Computed values

niobium(IV) telluride (space group R3m) (at 8 GPa) was studied in optB88-vdW, where its D(E) averaged from about 0.2 eV below to about 0.2 eV above EF equals 0.898 states/eV per atom and its average Fermi velocity equals 2.530 10⁵ m/s.
Within GGA-PBE, ZrMoN2 (space group R-3m) (+1.8% shear strain between [11-20] and [0001]) is found to have a ⟨dNN⟩ of 2.211 angstrom, a minimum distance from N to its nearest neighbors of 2.207 angstrom and a longest N–X distance (X = first-shell neighbor) of 2.253 angstrom.
Fe2 Ni2 Ru1 (space group R-3m) was studied in MACE-MPA-0 (machine-learned potential), where its single-crystal elastic constant C44 equals 61.29 GPa.
Ba2 O6 Sn1 Ti1 (space group Fm-3m) (+2.4% biaxial strain in the (001) plane) was studied in GGA-PBEsol, where its energy relative to the unstrained structure equals 13.94 meV per atom and its average in-plane normal stress (+ tensile, − compressive) equals 6.965 GPa.
Experiment gives unstrained CaH12O6Br2 (P321) a density of 2.29 g/cm³ (298 K). Experiment gives unstrained CaH12O6Br2 (P321) a = 8.164, c = 4.016 Å (diffraction). Within GGA-PBEsol, CaH12O6Br2 (space group P321) (-1% uniaxial strain along [0001]) is found to have a cell parameter a of 8.017 angstrom, a lattice parameter c of 3.882 angstrom, a crystal density of 2.367 g cm⁻³, a ⟨dNN⟩ of 1.183 angstrom, a minimum distance from Ca to its nearest neighbors of 2.430 angstrom and a longest Ca–X distance (X = first-shell neighbor) of 2.550 angstrom.
Hg2 S1 Se1 (space group P3m1) (+1% biaxial strain in the (0001) plane) was studied in GGA-PBE, where its mean atomic volume equals 29 Å³/atom.
Br2 F2 Sn1 (space group Cmmm) (-1.2% biaxial strain in the (010) plane) was studied in rVV10 (remark: doubtful), where its directionally averaged hole effective mass (harmonic mean) equals 3.247 m₀.
Within GGA-PBEsol, As2 Li1 Na1 Se4 (space group Cm) (-1% uniaxial strain along [010]) (remark: doubtful) is found to have a directionally averaged hole effective mass (harmonic mean) of 0.408 m₀.
Within LAK, Hf1 Mo1 N2 (space group P-6m2) is found to have a formation energy per atom of -1.0 eV per atom.
Ga3 In1 O6 (space group R-3) (R-3 order with 50% unlike pairs) was studied in PBE+D3(BJ) (remark: doubtful: it includes the strain energy of another functional's geometry), where its ΔE vs. R3 order equals 9.741 meV per atom.
A two-dimensional structure of Pt1 S2 Se4 Sn2 was studied in GGA-PBE, where its ionisation energy equals 5.9 eV.
Zr2FePd3 (space group R-3m) was studied in GGA-PBEsol, where its mean atomic volume equals 16 Å³/atom.
Pb2SnGeF8 (space group P4mm) (on the lattice of Ca2SnGeF8) was studied in HSE06@PBE, where its computed smallest direct gap equals 4.210 eV.
Within RPBE, Ba1 Ca1 Hf2 O6 (space group Imm2) (remark: doubtful: it includes the strain energy of another functional's geometry) is found to have a formation energy per atom of -3.2 eV per atom.
Within PBE0@PBE, Ge4 Se3 Te1 (space group Pm) (-2% biaxial strain in the (001) plane) is found to have a computed smallest direct gap of 1.668 eV.
Al13 Os4 (space group C2/m) (+0.75% uniaxial strain along [100]) was studied in GGA-PBE, where its longest Al–X distance (X = first-shell neighbor) equals 3.350 angstrom and its average transverse strain equals -0.176 %.